First-principles data

AlInN2 in P3m1, trigonal, neutral V_{Al} defect, supercell size: 36 atoms, reference: pure elements; PBEsol; formation energy: 8.73 eV
Ti3Hf3C2N4 in Cm, monoclinic, neutral V_{Ti} defect (next to 2 C and 4 N), supercell size: 36 atoms; PBEsol; density of states within about 0.4 eV of the Fermi level: 0.239 states/eV per atom
SnSiO4(010) surface in Cmmm, orthorhombic, 6.4 Å thin film; PBEsol; ionization potential: 7.59 eV
TiBaTe3 in P63/mmc, hexagonal; LAK (remark: doubtful: it includes the strain energy of another functional's geometry); formation energy: -1.10 eV per atom
ReSnS3Se in P3m1, trigonal, Ta_{Sn} defect, 1/4 substitution; PBE+D3(BJ); lattice constant a: 3.419 Å; lattice constant c: 12.01 Å; mean distance from the doped site to its 6 nearest neighbours: 2.511 Å; change in volume per atom: -0.010 %
GeSn2SiO8 in Pmmm, orthorhombic; PW91 (remark: doubtful: it includes the strain energy of another functional's geometry); energy of mixing from GeSi3O8 and GeSn3O8 in the Pmmm structure: 57.34 meV/atom
NiPtMnFe3(110) surface in P4mm, tetragonal, 3.6 Å thin film; PBEsol; density of states within about 0.2 eV of the Fermi level: 1.154 states/eV per atom; spin polarisation near the Fermi level: -61.08 %; largest spin moment on one atom: 3.587 μB
CoC2N2S2 in C2/m, monoclinic; rev-vdW-DF2; lattice constant a: 10.21 Å; lattice constant b: 3.567 Å; lattice constant c: 5.925 Å; density: 2.818 g/cm³; mean distance to the nearest neighbour: 1.406 Å; β of the conventional cell: 107.1 ° [measured: a = 10.612, b = 3.709, c = 6.14 Å (1.5 K, neutron powder diffraction, on the paper's own axes), density 1.955 g/cm³]
MoW(100) surface in Cmmm, orthorhombic, 6.4 Å thin film; EAM (force field); surface energy: 2.77 J/m²
ZnMgO2 in P4/mmm, tetragonal, neutral Mg_{Zn} defect, -0.75% biaxial (001) strain, 32-atom supercell, elemental reference states; WC; formation energy: -2.67 eV
α-elemental tin(001) surface in Fd-3m, cubic, H-passivated thin film, t = 14.9 Å; LDA; density of states within about 0.2 eV of the Fermi level: 0.025 states/eV per atom
Mg2Na2SbAs(110) surface in Pmma, orthorhombic, 4.5 Å thin film; PBEsol; mean distance to the nearest neighbour: 2.704 Å; distance between the film's outermost nuclei: 2.306 Å; shortest distance between two atoms: 2.562 Å